GW (G₀W₀@PBE) gives LiNaS2 [P3m1] (-0.75% biaxial strain in the (0001) plane) a computed band gap of 2.66 eV.
GGA-PBEsol gives thortveitite (Sc2Si2O7) [C2/m] a computed smallest direct gap of 4.558 eV.
PET-OMat-S (machine-learned potential) predicts that Co2VTiSi2 [Pmc21] (-2.4% uniaxial strain along [001]) has an energy relative to the unstrained cell of 4.592 meV/atom and a uniaxial stress, positive in tension of -4.756 GPa.
SevenNet-0 (machine-learned potential) gives Fe4ScGd [F-43m] a volume of 15.2 Å³ per atom.
vdW-DF-C09 predicts that Sn4CdS5 [I4/mmm] (-0.75% biaxial strain in the (001) plane) has an energy relative to the unstrained cell of 1.277 meV/atom and a mean in-plane stress, positive in tension of -1.208 GPa.
MACE-MPA-0 (machine-learned potential) gives Sn2GeSiO8 [Cmmm] (-2.4% uniaxial strain along [001]) a volume of 10.6 Å³ per atom.
SCAN predicts that Pb2GeSi5 [Cmm2] (+1.6% uniaxial strain along [001]) (remark: doubtful) has a density of states within about 0.2 eV of the Fermi level of 0.064 states/eV per atom.
GGA-PBE gives TiMo6Al [Pm-3] (+1.5% uniaxial strain along [111]) a lattice constant a of 5.012 Å, a density of 8.582 g/cm³, a mean distance to the nearest neighbour of 2.575 Å, a shortest distance from Al to its first shell of neighbours of 2.789 Å, a longest distance from Al to its first shell of neighbours of 2.816 Å and a mean transverse strain of -0.514 %.
r2SCAN+D3(BJ) predicts that CaCsIBr2 [P4/mmm] has a hole mass (harmonic mean over directions) of 1.205 m_e.
HSEsol gives Zn4S3Se [Pm] a computed band gap of 2.88 eV.
SevenNet-l3i5 (machine-learned potential) gives AlBAs2 [R3m] (on the lattice of GaBAs2) (remark: without LO-TO splitting) a highest zone-center phonon frequency of 592 cm⁻¹.
Measurements on Ga2O3 (C2/m) find a volume of 10.44 Å³/atom (273 K, diffraction). PET-OMat-S (machine-learned potential) predicts that gallium sesquioxide (Ga2O3) [P-3m1] has a volume of 11.9 Å³ per atom.
GGA-PBEsol predicts that α-lithium aluminium oxide [R-3m] (+0.5% biaxial strain in the (11-20) plane) has an energy relative to the unstrained cell of 0.430 meV/atom and a mean in-plane stress, positive in tension of 1.681 GPa.
Measurements on MgB2 (P6/mmm) at ambient pressure find a volume of 9.68 Å³/atom (diffraction). PW91 predicts that hexagonal magnesium diboride (at 6 GPa) has a volume of 9.2 Å³ per atom.
In the lab, unstrained BAs (zinc blende, F-43m) shows a highest zone-centre phonon of 698 cm⁻¹ (single crystal, 294 K, Raman spectroscopy). vdW-DF gives boron monoarsenide (BAs) [P63/mmc] (+4.5% uniaxial strain along [11-20]) (remark: without LO-TO splitting) a highest zone-center phonon frequency of 757 cm⁻¹.
MACE-MPA-0 (machine-learned potential) predicts that Al4Sn [I4/mmm] has a volume of 18.7 Å³ per atom.
In experiments on unstrained PdCu3 (Pm-3m), the volume is 12.56 Å³/atom (diffraction). r2SCAN+SOC gives L12 PdCu3 [Pm-3m] (-1% biaxial strain in the (111) plane) a volume of 12.2 Å³ per atom.
MACE-MPA-0 (machine-learned potential) predicts that ZnHgBa2O4 [P4/mmm] (-1% biaxial strain in the (001) plane) (remark: without LO-TO splitting) has a highest zone-center phonon frequency of 593 cm⁻¹.
GGA-PBEsol gives AlGa3In2N6 [Cm] (-1.5% biaxial strain in the (100) plane) (remark: doubtful) a hole mass (harmonic mean over directions) of 0.320 m_e.
As measured, unstrained MgO (Fm-3m) has a volume of 9.35 Å³/atom (300 K, diffraction). GGA-PBEsol gives MgO [Fm-3m] (-1.6% biaxial strain in the (111) plane) a volume of 9.1 Å³ per atom.
GGA-PBE gives BiAgPI [Pm] (at 1.5 GPa) a lattice constant a of 4.121 Å, a lattice constant b of 4.116 Å, a lattice constant c of 12.92 Å, a density of 7.284 g/cm³ and a mean distance to the nearest neighbour of 2.727 Å.
B3LYP gives GaAlN2 [P3m1] (+3% biaxial strain in the (0001) plane) a computed band gap of 4.19 eV.
HSE gives Al2GaInN4 [P-42m] a computed band gap of 3.12 eV.
GGA-PBEsol predicts that Ni2MnGe [Fm-3m] (on the lattice of Ni2MnSn) has a density of states within about 0.2 eV of the Fermi level of 0.711 states/eV per atom, a mean Fermi velocity of 4.025 10⁵ m/s, a spin polarisation near the Fermi level of -20.00 % and a largest spin moment on one atom of 3.639 μB.